First-principles data

1. CdZnSb3I (Cc, #9): PET-MAD-S 1.6+D3(BJ) (machine-learned potential) bulk modulus 30 GPa
2. ScBSe3 (I-4m2), (100) surface, 5.4 Å film: PBEsol density of states within about 0.2 eV of the Fermi level 0.500 states/eV per atom
3. Hf4CN3 (Pm-3m), neutral N-on-C antisite, 32-atom cell: PBEsol density of states within about 0.4 eV of the Fermi level 0.281 states/eV per atom
4. YSc2In2N5 (R3m), neutral Y-on-In antisite (site 1 of 2), 30-atom cell: HSEsol calculated widest gap near the Fermi level 2.171 eV, calculated gap between filled and empty levels 2.171 eV
5. MgZnO2 (P3m1), Cu substituting for Zn (site 2 of 2), 1 in 8: PBEsol lattice constant a 3.259 Å, lattice constant c 10.27 Å, mean distance from the doped site to its 4 nearest neighbours 1.981 Å, change in volume per atom -0.179 %
6. BaCa2F6 (010) (Immm, #71), 8.7 Å film: PBE mean distance to the nearest neighbour 2.419 Å, distance between the film's outermost nuclei 7.984 Å, shortest distance between two atoms 2.283 Å
7. HfCoSi, (110) film, about 8 Å thick (on the ordered crystal's own axes): r2SCAN+rVV10 net magnetic moment 0.0 μB per atom
8. SnSi2C3 (Imm2, #44): HSE06@PBE calculated band gap 1.9 eV
9. InTe (Fm-3m): PET-OMAD-S (machine-learned potential) volume 29 Å³ per atom [lab value: volume = 29.22 Å³/atom (diffraction)]
10. gamma-AlH3 (010), 7.3 Å film: PBEsol (remark: doubtful: the cells may differ in a second way, such as a distortion that only some of them made, so their differences needn't come from the stated change) surface energy 0.3 J/m²
11. ScGaN2 (R-3m), Sn substituting for Ga, 1 in 7: MACE-MPA-0 (machine-learned potential) substitution energy 1.8 eV
12. ordered Ta0.5Nb0.5Cr2 (P63mc, #186): MACE-MPA-0 (machine-learned potential) volume 14 Å³ per atom
13. In2GaAlAs4 (Pm, #6): PBE formation energy -0.3 eV per atom
14. CsLaS2 (R-3m, #166), neutral Cs monovacancy, under +2% of biaxial strain in the (0001) plane (on the ordered crystal's own axes), 28-atom cell, from the pure elements: PBEsol formation energy 3.5 eV
15. PdSe (P42/m): LDA (remark: doubtful: it includes the strain energy of another functional's geometry) formation energy -0.3 eV per atom
16. SnGeSi10 (Cm, #8), neutral Ge self-interstitial, 36-atom cell: PBE calculated widest gap near the Fermi level 0.375 eV, calculated gap between filled and empty levels 0.000 eV
17. MnFe2Co (P3m1), (11-20) surface, 7.3 Å film: MEAM (force field) surface energy 2.1 J/m²
18. SnSi3C4 (P3m1), N substituting for C (site 3 of 4), 6.25% N: PBE (remark: doubtful) net spin moment of the cell 0.000 μB, largest spin moment on one atom 0.000 μB
19. NbSnS4 (P2/m, #10), neutral S self-interstitial, 24-atom cell, from the pure elements: PBE+D3(BJ) formation energy 1.0 eV
20. TiWGe2Si2 (100) (C2, #5), 6.2 Å film: MACE-MPA-0 (machine-learned potential) surface energy 1.5 J/m²
21. IrPt3GeSi3 (Pm, #6): PBE formation energy -0.6 eV per atom
22. ordered CdSe0.5Te0.5 (P3m1, #156), Sb at the Te position, 1 in 9: HSE06 net spin moment of the cell 1.001 μB, largest spin moment on one atom 0.208 μB
23. NaGaSe2 (I4/mcm, #140): optB88-vdW (remark: doubtful: it includes the strain energy of another functional's geometry) formation energy -0.9 eV per atom
24. Pt3NiGeSi3 (Pm, #6), Ga at the Si position (next to 2 Ge, 1 Ni and 5 Pt), 1 in 12: PBEsol density of states within about 0.4 eV of the Fermi level 0.264 states/eV per atom
25. InAl2N3 (P3m1, #156), Cd at the In position (site 1 of 2), 1 in 8: r2SCAN lattice constant a 3.227 Å, lattice constant c 16.02 Å, mean distance from the doped site to its 4 nearest neighbours 2.175 Å, change in volume per atom -0.082 %
26. ZrSiN2F2, slab cut parallel to the (010) plane, about 7 Å thick (on the ordered crystal's own axes): PW91 ionization potential 6.0 eV
27. TaW2Mo2 (C2/m, #12): PBEsol volume 16 Å³ per atom
28. SnBiSbTe4 (R3m, #160), atomically thin sheet, 1 layer: HSEsol (remark: doubtful) ionization potential 5.3 eV
29. chalcopyrite ZnSnAs2 (110), 6.2 Å film: SCAN electron affinity 4.9 eV
30. ZrSn2GeO8 (I-4, #82): MACE-MPA-0+D3(BJ) (machine-learned potential) formation energy -2.2 eV per atom
31. Hf2CN (C2/m): MACE-MPA-0 (machine-learned potential) volume 12 Å³ per atom
32. WReO6 (P4/mmm, #123): PBE density of states within about 0.4 eV of the Fermi level 0.173 states/eV per atom